## LaCuS2 [P2_1/c]
r2SCAN+rVV10 results
volume: 20.4 Å³ per atom
experimental value: volume = 20.70 Å³/atom (diffraction)

## Zr2CH [P3m1]
DFT (r2SCAN) results
volume: 13.2 Å³ per atom

## NaSrRhSi [P4/nmm]
r2SCAN+rVV10 results
volume: 27.8 Å³ per atom

## C14 Laves phase KNa2
DFT (r2SCAN) results
volume: 49.4 Å³ per atom
experimental value: volume = 49.76 Å³/atom (diffraction)

## Al2Se3 [Cc], no spin
HSE06+D3 results
volume: 23.7 Å³ per atom
experimental value: Al2Se3 (Cc): volume = 24.63 Å³/atom (diffraction)

## Cs2Cu7Te2Se4 [P4mm]
DFT (r2SCAN) results
volume: 22.5 Å³ per atom

## NaScZrTe4 [R3m]
r2SCAN+rVV10 results
volume: 29.3 Å³ per atom

## MgPtGe [Pnma]
DFT (r2SCAN) results
volume: 17.2 Å³ per atom

## PrZrN2 [R-3m]
DFT (r2SCAN) results
volume: 14.4 Å³ per atom

## Pb3TiO6 [I4mm]
rev-vdW-DF2 results
volume: 15.2 Å³ per atom

## La2RhPtH [Amm2]
r2SCAN+rVV10 results
volume: 19.7 Å³ per atom

## KCl3 [Pnma]
r2SCAN+rVV10 results
volume: 26.4 Å³ per atom

## CsRh2Pb6 [P4/mbm]
DFT (PBE) results
volume: 31.4 Å³ per atom

## K3Cu3Se2S [Cmcm]
r2SCAN+rVV10 results
volume: 28.0 Å³ per atom

## AlGe6VO16 [Pmmm]
r2SCAN+rVV10 results
volume: 9.2 Å³ per atom

## YMgCu4 [F-43m]
DFT (r2SCAN) results
volume: 15.3 Å³ per atom

## Ti3V2Ga3 [P6_3/mcm]
DFT (r2SCAN) results
volume: 15.5 Å³ per atom

## MgHgO2 [R-3m]
DFT (r2SCAN) results
volume: 13.3 Å³ per atom

## Nd2AuSi3 [Imm2]
DFT (r2SCAN) results
volume: 21.2 Å³ per atom

## OsIr2B2 [I4/mmm]
DFT (r2SCAN) results
volume: 11.2 Å³ per atom

## Na2CeO3 [C2/m]
DFT (r2SCAN) results
volume: 14.2 Å³ per atom

## BaPaOsIr [Pmmn]
DFT (r2SCAN) results
volume: 26.0 Å³ per atom

## BiCl3 [Pnma]
r2SCAN+rVV10 results
volume: 26.0 Å³ per atom
experimental value: BiCl3 (Pna21): volume = 27.58 Å³/atom (diffraction)

## Ra2Sc2O5 [Pbcm], no spin
DFT (r2SCAN) results
volume: 16.9 Å³ per atom